DFT results

Task: estimate the PBEsol result for an ultrathin sheet of WMoO6 (remark: doubtful: it includes the strain energy of another functional's geometry).
Answer: energy of formation -2.01 eV/atom

Q: What does PET-MAD-S 1.6+D3(BJ) (machine-learned potential) give for Al4P3As (space group Pm)?
A: The energy of formation is -0.68 eV/atom.

Q: What does revTPSS give for Na2PbSnO4 (space group P-6m2)?
A: The energy of formation is -1.36 eV/atom.

Q: What does r2SCAN give for Pb2SeTe (space group P2/m) (ordered variant in P2/m)?
A: The energy of formation is -0.58 eV/atom.

Task: estimate the PBEsol result for LiAgF3 (space group R3c) (remark: doubtful: it includes the strain energy of another functional's geometry).
Answer: energy of formation -1.78 eV/atom

Q: What does r2SCAN give for Bi2InGaO6 (space group P-6m2) (remark: doubtful: it includes the strain energy of another functional's geometry)?
A: The energy of formation is -1.56 eV/atom.

Task: estimate the PET-OMat-S (machine-learned potential) result for GaAlTe3 (space group Imma).
Answer: energy of formation -0.17 eV/atom

Task: estimate the MACE-MPA-0 (machine-learned potential) result for Nb3Mo3Co7 (space group R3m).
Answer: energy of formation -0.13 eV/atom

Q: What does LDA give for Mg2TiGeO6 (space group R3)?
A: The energy of formation is -2.88 eV/atom.

Q: What does PBE give for WMoSe6 (space group P4mm) (remark: doubtful: it includes the strain energy of another functional's geometry)?
A: The energy of formation is 0.12 eV/atom.

Q: What does PBE+D3(BJ) give for Ga3Al3N4As2 (space group Cm) (remark: doubtful: it includes the strain energy of another functional's geometry)?
A: The energy of formation is -0.57 eV/atom.

Q: What does PBE give for NbSiC2 (space group P3m1)?
A: The energy of formation is 0.03 eV/atom.

Q: What does MACE-MPA-0+D3(BJ) (machine-learned potential) give for Ag3TaSb2O9 (space group P-3m1)?
A: The energy of formation is -1.44 eV/atom.

Q: What does PBEsol give for a sheet of ZrSnS4?
A: The energy of formation is -0.94 eV/atom.

Task: estimate the SevenNet-0 (machine-learned potential) result for MgCu4Sn (space group F-43m).
Answer: energy of formation -0.11 eV/atom

Q: What does PBE give for Hf3Cr2Ga6 (space group Pmmn)?
A: The energy of formation is -0.34 eV/atom.

Task: estimate the SevenNet-0 (machine-learned potential) result for B2 TiPt.
Answer: energy of formation -0.88 eV/atom

Q: What does SevenNet-0 (machine-learned potential) give for Si4Ge3Sn (space group Pmm2)?
A: The energy of formation is 0.02 eV/atom.

Task: estimate the PBE result for HfNb2N3 (space group P4/mmm) (remark: doubtful: it includes the strain energy of another functional's geometry).
Answer: energy of formation -1.22 eV/atom

Task: estimate the PBE result for In3AlO6 (space group R3).
Answer: energy of formation -1.83 eV/atom

Q: What does r2SCAN give for TaMoC2 (space group P4/mmm) (remark: doubtful: it includes the strain energy of another functional's geometry)?
A: The energy of formation is -0.30 eV/atom.

Task: estimate the r2SCAN result for NaAgAs (space group P6_3/mmc).
Answer: energy of formation -0.21 eV/atom

Q: What does PW91 give for Ba2HfTiSe6 (space group Pmm2) (remark: doubtful: it includes the strain energy of another functional's geometry)?
A: The energy of formation is -1.63 eV/atom.

Task: estimate the PBE+D3(BJ) result for SnHfS2Se2 (space group P-3m1).
Answer: energy of formation -0.93 eV/atom

Q: What does optB88-vdW give for GeSn6C7 (space group R3m)?
A: The energy of formation is 1.10 eV/atom.

Task: estimate the BLYP result for TaNbW2 (space group C2/m) (remark: doubtful: it includes the strain energy of another functional's geometry).
Answer: energy of formation -0.01 eV/atom

Q: What does PBEsol+D3(BJ) give for KZnBi (space group P4/nmm)?
A: The energy of formation is -0.26 eV/atom.

Q: What does PBE give for rock-salt HfN (space group Fm-3m)?
A: The energy of formation is -1.73 eV/atom.
When it is measured, the formation enthalpy is -373.6 kJ/mol, or -1.936 eV/atom (298.15 K).

Task: estimate the PBE result for tetragonal perovskite lead titanium oxide.
Answer: energy of formation -2.32 eV/atom
As measured, it has a formation enthalpy of -1191 kJ/mol (single crystal, 298 K, Knudsen effusion mass spectrometry with DSC heat capacities).

Q: What does LDA give for WSTe (space group P6_3mc)?
A: The energy of formation is -0.50 eV/atom.

Q: What does rSCAN give for lanthanum disilicide (space group P4_132) (remark: doubtful: it includes the strain energy of another functional's geometry)?
A: The energy of formation is -0.50 eV/atom.
When LaSi2 (I41/amd) is measured, the formation enthalpy is -183 kJ/mol, or -0.633 eV/atom (298 K).

Task: estimate the WC result for NaLiTa2O6 (space group R3).
Answer: energy of formation -2.86 eV/atom